Task: estimate the LDA+SOC result for AuSn2 in R-3m.
Answer: cell volume per atom 24.0 Å3/atom
In the lab, AuSn2 (Pbca) shows a volume of 23.72 Å³/atom (diffraction).

Task: estimate the DFT (LDA) result for AgPd2W in P4/mmm (biaxial ε∥ = +0.75%, (001) plane).
Answer: N(E) within ~0.2 eV of EF 0.466 states/eV per atom and average electron speed at the Fermi level 5.533 10⁵ m/s

Task: estimate the BLYP result for disodium hexafluorotitanate (Na2TiF6) in P-62m.
Answer: cell volume per atom 11.3 Å3/atom
Experimentally, Na2TiF6 (P-3m1) has a volume of 13.93 Å³/atom (diffraction).

Q: What does DFT (r2SCAN) give for Cu3AuO2 in P2?
A: The crystal density is 8.359 g cm⁻³, the average distance from each atom to its closest neighbor is 1.874 Å, the a-axis length is 4.369 Å, the b lattice parameter is 4.300 Å, the c is 8.885 Å and the lattice angle β of the conventional cell is 92.80 deg.

Q: What does DFT-PBEsol give for Heusler AlPd2Zr?
A: The N(E) within ~0.2 eV of EF is 0.684 states/eV per atom and the average electron speed at the Fermi level is 3.960 10⁵ m/s.

Task: estimate the DFT-PBEsol result for K2CsBr3 in P-3m1.
Answer: me* 0.37 mₑ

Task: estimate the DFT (r2SCAN) result for Al4CdAs4S in R3m (biaxial ε∥ = +1.5%, (0001) plane).
Answer: E_strain 4.849 meV/atom and mean biaxial stress (tension positive) 2.230 GPa

Q: What does PBEsol+D4 give for KInO2 in R-3m (on the lattice of KLuO2)?
A: The ε(0) is 11.4.

Q: What does DFT-PBEsol give for CrTi5 in P4/mmm?
A: The compression modulus is 125 GPa.

Task: estimate the PBEsol+DMFT result for Nb2MoRu in Fm-3m.
Answer: maximum dynamically screened moment of a d shell in the paramagnetic state 0.052 μB, largest instantaneous d-shell moment m_inst 1.716 μB and quasiparticle mass enhancement 1/Z 1.102

Q: What does r2SCAN+SOC give for GaTaHf in Fmmm?
A: The heat of formation is -0.42 eV atom⁻¹.

Q: What does BEEF-vdW give for BaAgZnAl2 in Imm2?
A: The heat of formation is -0.22 eV atom⁻¹.

Task: estimate the DFT-PBEsol result for AgSeO3 in P21/m (biaxial ε∥ = +3%, (001) plane).
Answer: E_strain 8.269 meV/atom and mean biaxial stress (tension positive) 3.425 GPa

Task: estimate the DFT-PBEsol result for YTi2Mn3 in P4/mmm.
Answer: N(E) within ~0.2 eV of EF 0.945 states/eV per atom, spin polarization near EF -59.10 % and largest local magnetic moment (spin contribution) 1.570 μB

Q: What does SevenNet-0 (machine-learned potential) give for TaAlPt3 in Cmcm?
A: The heat of formation is -0.81 eV atom⁻¹.

Q: What does MACE-MPA-0 (machine-learned potential) give for PdAg2Mg6 in P-3m1?
A: The compression modulus is 52 GPa.

Task: estimate the DFT-PBEsol result for Au8Zr3Hf in Immm.
Answer: calculated VBM–CBM gap 0.00 eV

Task: estimate the PBEsol0 result for caesium tin chloride (CsSnCl3) in I4/mcm.
Answer: lowest optical phonon frequency at Γ (imaginary shown as negative) -83.22 1/cm

Q: What does DFT (LDA) give for Zn2CuMg3 in P4/mmm (remark: doubtful: it includes the strain energy of another functional's geometry)?
A: The heat of formation is -0.07 eV atom⁻¹.

Task: estimate the AM05 result for HgCd3Te4 in R3m (uniaxially strained by +0.75% along [1-100]) (remark: doubtful: the gap is so narrow that the bands may be crossed or inverted).
Answer: calculated VBM–CBM gap 0.09 eV
Measurements on Cd0.75Hg0.25Te (alloy, F-43m) find an optical gap of 1.03 eV (film, electrodeposited, annealed at 300 C, optical absorption).

Task: estimate the DFT (r2SCAN) result for Sr2Ag3In in Cm (at 2 GPa).
Answer: lowest optical phonon frequency at Γ (imaginary shown as negative) 63.58 1/cm

Q: What does DFT-PBEsol give for aluminum orthoniobate (AlNbO4) in I41md?
A: The compression modulus is 221 GPa.

Q: What does DFT-PBEsol give for ZnCu2Cl4 in I-42m?
A: The c13 is 21.38 GPa, the c33 is 35.65 GPa, the c44 is 15.96 GPa, the Poisson's ratio νH in the Hill approximation is 0.312, the polycrystalline longitudinal elastic wave velocity vl is 3.184 km s⁻¹ and the shear sound speed (polycrystalline) is 1.665 km s⁻¹.

Task: estimate the HSE06+D3(BJ) result for SnZrHfS6 in P312 (same cell size and shape as HfZrSnSe6).
Answer: calculated VBM–CBM gap 1.15 eV